Calculated properties

SrSeS (space group Cmmm), superlattice, 1/1 stacking / r²SCAN / mean atomic volume 29.0 Å³/atom
RuIr (space group P4/nmm), 2 + 2 superlattice / MACE-MPA-0 (machine-learned potential) / mean atomic volume 14.2 Å³/atom
Na$_2$BiSbS$_3$Te (space group Cm), superlattice, 3/3 stacking / PET-OMat-S (machine-learned potential) / mean atomic volume 26.4 Å³/atom
BaSrPt$_2$As$_2$ (space group P$\bar{6}$m2), superlattice, 2/2 stacking / PET-OMAD-S (machine-learned potential) / mean atomic volume 24.3 Å³/atom
Fe$_2$CoPt$_3$NiRh (space group Pmm2), superlattice, 1/1 stacking / GGA-PBE / mean atomic volume 13.5 Å³/atom
InGaSeS (space group Pm), superlattice, 1/1 stacking / GGA-PBEsol / mean atomic volume 22.3 Å³/atom
ZrNbHfCN2 (space group P4/mmm), 1 + 1 superlattice / PET-OMat-S (machine-learned potential) / mean atomic volume 11.9 Å³/atom
Co$_2$SSe (space group P$\bar{6}$m2) / GGA-PBE / mean atomic volume 13.6 Å³/atom
cubic perovskite LaScO3 (space group Pm-3m) / SevenNet-0 (machine-learned potential) / mean atomic volume 13.6 Å³/atom [experiment: LaScO3 (Pnma): volume 13.31 Å³/atom (diffraction)]
BaFCl (space group P4/nmm) / PET-MAD-S 1.6 (machine-learned potential) / mean atomic volume 23.5 Å³/atom [experiment: volume 23.56 Å³/atom (diffraction)]
Li$_4$Ag$_2$BiSb (space group P$\bar{4}$m2), superlattice, 1/1 stacking / r²SCAN / mean atomic volume 18.8 Å³/atom
Ni$_3$SeS (space group R32), superlattice, 2/2 stacking / GGA-PBEsol / mean atomic volume 13.7 Å³/atom